Calculated properties

r2SCAN run on VTl2F4 in I4/mmm, (110) plane strained biaxially by -2% finished: calculated E_g = 0.00 eV
r2SCAN+rVV10 run on Lu2S3 in R-3m, (0001) plane strained biaxially by +2% finished: calculated E_g = 2.59 eV; vs lab value: unstrained Lu2S3 (R-3c): band gap = 3.44 eV (295 K, optical absorption edge)
LMBJ run on Cu2ZnSiSSe3 in Cm finished: calculated E_g = 1.39 eV
SCAN run on SrRuTeO6 in P312, (0001) plane strained biaxially by -2.25% finished: calculated E_g = 0.48 eV
N12-SX run on VCoGe in P4_2/mmc finished: calculated E_g = 0.53 eV
GW (G0W0@HSE06) run on LiAgCrO4 in I-4, +2.4% [001] uniaxial strain finished: calculated E_g = 4.67 eV
LDA run on Pt5S8Se2 in P-3m1, 1.5 GPa (remark: doubtful: the gap is so narrow that the bands may be crossed or inverted) finished: calculated E_g = 0.05 eV
rSCAN run on K2In2S3Te in C2 finished: calculated E_g = 2.30 eV
PBEsol run on BaCuAsF in P4/nmm finished: calculated E_g = 0.00 eV
HSE06+D3 run on AsH4Br in P4/nmm, on the lattice of PH4Br finished: calculated E_g = 5.12 eV
GFN1-xTB (tight binding) run on Hf2Si6C7Ge in R3m finished: calculated E_g = 0.00 eV
HSE06 run on BiCuO2 in R-3m finished: calculated E_g = 1.70 eV